DFT results

BiSb3Te6, sheet by DFT-PBEsol → ionization energy 5.04 eV
LuTe (F-43m) by r²SCAN+SOC (remark: doubtful: it includes the strain energy of another functional's geometry) → energy relative to the rock-salt phase 357.1 meV per atom
La2Ni5Cu5 (Amm2), ε_biax = -1.5% in the (001) plane by optB88-vdW → electronic density of states near the Fermi level (within about 0.4 eV) 0.535 states/eV per atom
Na2Pb6BiSbO12 (R-3) by SevenNet-l3i5 (machine-learned potential) → lowest zone-centre optic mode frequency (negative when imaginary) 30.84 cm⁻¹
VMo3N4 (P-3m1), +2% biaxial strain in the (0001) plane by DFT-r2SCAN → strain perpendicular to the (0001) plane -1.104 %
ZrTiTe4, two-dimensional structure, strained -1.2% along both in-plane axes by DFT-PBEsol → strain-induced change in total energy 1.901 meV per atom, mean normal membrane stress (tension positive) -0.511 N/m
α′-CoFe, at 7.5 gigapascals by SCAN → average volume per atom 10.9 A^3/atom; vs observed: CoFe (Pm-3m) at ambient pressure: volume 11.66 Å³/atom (diffraction)
Ti2SiTe6 (C2/m), ε_biax = -1% in the (001) plane by DFT-PBEsol → calculated Eg 0.00 eV
InAlN2 (P3m1) by DFT (LDA) (remark: doubtful: it includes the strain energy of another functional's geometry) → formation energy from the elements -0.81 eV per atom
La2CoMnO6 (Fm-3m) by DFT (LDA) (remark: doubtful) → electronic density of states near the Fermi level (within about 0.2 eV) 0.186 states/eV per atom, near-EF spin polarization 25.77 %
Ga2AlSbAs2 (I-4m2) by PBEsol+D3(BJ) → harmonic average of the effective mass of holes over crystal directions 0.101 m0
TaVO4 (Pmn21), constrained to the TaNbO4 lattice by DFT (LDA) → electronic density of states near the Fermi level (within about 0.4 eV) 0.376 states/eV per atom, near-EF spin polarization 59.88 %, highest spin moment of any atom 1.688 μB
PbHgSe2 (R3m) by r²SCAN+D3(BJ) → harmonic average of the effective mass of holes over crystal directions 0.487 m0
Sn2GeSi (P-4m2), at 4.5 gigapascals by DFT (LDA) → lowest zone-centre optic mode frequency (negative when imaginary) 52.49 cm⁻¹
RbYCdN2 (P-4m2) by PET-MAD-S 1.6 (machine-learned potential) → formation energy from the elements -0.48 eV per atom
NbW2MoS8 (P3m1) by GFN1-xTB (tight binding) → electronic density of states near the Fermi level (within about 0.4 eV) 0.252 states/eV per atom, Hill shear modulus 21.99 GPa, isotropic Young's modulus in the Voigt–Reuss–Hill (VRH) scheme 58.61 GPa, C11 167.0 GPa, C12 39.93 GPa, C13 13.97 GPa
PdSn4 (Ccce) by PET-OMat-S (machine-learned potential) → average volume per atom 24.9 A^3/atom; vs observed: volume 23.55 Å³/atom (diffraction)
BaSe3 (P-421m), -1.5% strain applied along the [100] axis by DFT (LDA) → strain-induced change in total energy 0.863 meV per atom, uniaxial stress (+ tensile, − compressive) -0.632 GPa
Sr4ScNbO8 (C2/m) by DFT-PBE → ρ_calc 4.880 g cm⁻³, mean nearest-neighbour (NN) spacing 2.146 Å, a 13.40 Å, b-axis lattice constant 4.047 Å, lattice parameter c 8.118 Å, conventional unit cell angle β 107.7 deg
Re4SSeTe6 (P3m1) by rSCAN → electronic density of states near the Fermi level (within about 0.4 eV) 0.517 states/eV per atom, near-EF spin polarization 51.36 %, highest spin moment of any atom 0.953 μB
Pb3Zr2TiO9 (Amm2) by SevenNet-l3i5 (machine-learned potential) → average volume per atom 14.5 A^3/atom
BiSi2NbO8 (I-4m2), +2.25% strain applied along the [001] axis by DFT-PBE → electron effective mass 1.46 m0
breithauptite (NiSb) (P63/mmc) by PET-OMat-S (machine-learned potential) → formation energy from the elements -0.26 eV per atom; vs observed: formation enthalpy -20 kcal/mol (298 K)
Ba2ZrTiO6 (P4mm), ε_biax = +2% in the (001) plane by DFT-PBE → electron effective mass 0.68 m0